Benchmark for CaCu3Mn4O12 (Im-3)

Volume
- expt.: 9.49 Å³/atom (diffraction)
- calculated, PBE+U: 10.13 Å³/atom

Lattice constant a
- expt.: 7.241 Å (cubic perovskite-like, X-ray diffraction)
- calculated, PBE+U: 7.399 Å